Simulation summary

formula, symmetry, theory, computed band gap [eV], observed
ordered Hg0.5Cd0.5Te0.25Se0.75, C2, r2SCANh, 0.66, -
In2Ga4Al2SbAs7, Pm, G0W0 with spin-orbit coupling, 1.21, -
Hf7TeO16, P21, DFT (r2SCAN), 3.50, -
ordered Mg0.5Cd0.5Te, I-42d, r2SCAN+rVV10, 2.12, -
RaB2O4, R-3c, hybrid DFT (HSE06), 5.84, -
CuGa2AlNH3Se5, Pmn21, hybrid DFT (HSE06), 0.53, -
2H-MoSe2, -, DD-r2SCANH with spin-orbit coupling, 1.35, "band gap 1.2 eV (single crystal, optical absorption)"
HgAg2GeSe2S2, Pc, DFT (r2SCAN), 0.55, -
CuGe10MoTe8Se4, P3m1, hybrid DFT (HSE06), 0.59, -
ZrPtBa3Se2S4, Cc, hybrid DFT (HSE06), 2.44, -
CuYO2, P21/m, r2SCANh, 2.55, CuYO2 (phase not stated): optical gap 3.5 eV
HfScAgSe2S2, P4122, hybrid DFT (HSE06), 1.49, -
AlZnAgTe3, Cm, HSE06 with spin-orbit coupling, 1.47, -
Ta12ScBi3O36, Pm, r2SCANh, 4.18, -
GeO, P212121, hybrid DFT (HSE06), 1.68, -
Ag24TaO32P7, I23, r2SCANh, 1.50, -